First-principles data

| crystal | space group | case | functional | remark | net spin moment [Bohr magnetons per atom] | measured |
|---|---|---|---|---|---|---|
| VRu3Si2 | No. 123 | (110) facet, film 6.2 angstroms in thickness | DFT-r2SCAN | - | 0.00 | - |
| UPt3 | No. 194 | (0001) facet, film 5.0 angstroms in thickness | rVV10 | - | 0.42 | - |
| Heusler TaCo2Al | - | (110) facet, film 6.2 angstroms in thickness | DFT-PBEsol | - | 0.00 | - |
| InCrS3 | Cmc21 | sheet, 1 layer | DFT-HSE06 | - | 0.60 | - |
| Co2NiAg | No. 99 | (110) facet, film 3.7 angstroms in thickness | DFT-r2SCAN | - | 1.20 | - |
| SnV2S6 | C2/m | - | r2SCAN+D3(BJ) | - | 0.22 | - |
| Sr2FeNbO6 | No. 14 | - | DFT-HSE06 | not the ground state | 0.50 | - |
| Co4NiCu | P3m1 | (11-20) surface, 7.4 Å film | vdW-DF | - | 1.23 | - |
| HfTiCu | - | (110) film, approximately 11 Å thick, with Au on the outermost Cu sites | DFT-r2SCAN | - | 0.25 | - |
| FeCo2Pt | - | (100) film, approximately 7 Å thick, with Cu on the outermost Fe sites | DFT-r2SCAN | - | 1.43 | - |
| VAlO3 | P21/m | (100) surface, 4.9 Å film | PBEsol+U | not the ground state | 0.40 | - |
| Co3Ni | No. 59 | - | DFT-HSE06 | doubtful: the cells may be in different spin or electronic states, so their differences needn't come from the stated change | 1.56 | - |
| CoPt4 | I4/m | (110) surface, 12.9 Å film | DFT-PBEsol | - | 0.60 | - |
| PbMn2Cl6 | No. 162 | (10-11) facet, film 12.4 angstroms in thickness | DFT-r2SCAN | - | 1.11 | - |
| Co3B | No. 121 | - | DFT-PBEsol | - | 0.81 | Co3B (Fe3C type, Pnma): saturation moment per atom = 0.833 μB |
| CoNi2Cu | No. 166 | - | r2SCAN+rVV10 | - | 0.80 | - |
| Fe8Al2Si | No. 12 | (001) facet, film 5.3 angstroms in thickness | DFT-PBEsol | - | 1.62 | - |
| TaMn | No. 221 | (110) facet, film 8.6 angstroms in thickness | optPBE-vdW | - | 0.33 | - |
| Rh6CoCuGa8 | No. 139 | - | DFT-PBEsol | - | 0.03 | - |
| NbCo3 | No. 59 | - | TM | - | 0.45 | NbCo3 (C15, Fd-3m): saturation moment per atom = 0.128 μB |
| MnGaGe | No. 129 | - | DFT-r2SCAN | - | 1.02 | saturation moment per atom = 0.5533 μB (4.2 K, saturation magnetization) |
| YbMn2Ge2 | No. 139 | (100) facet, film 7.8 angstroms in thickness | DFT-HSE06 | - | 1.40 | - |
| MnCr2TaO8 | No. 65 | (100) facet, film 9.5 angstroms in thickness | DFT-PBEsol | not the ground state | 0.67 | - |
| Hf5Mn4Fe | No. 123 | - | DFT-PBEsol | - | 0.27 | - |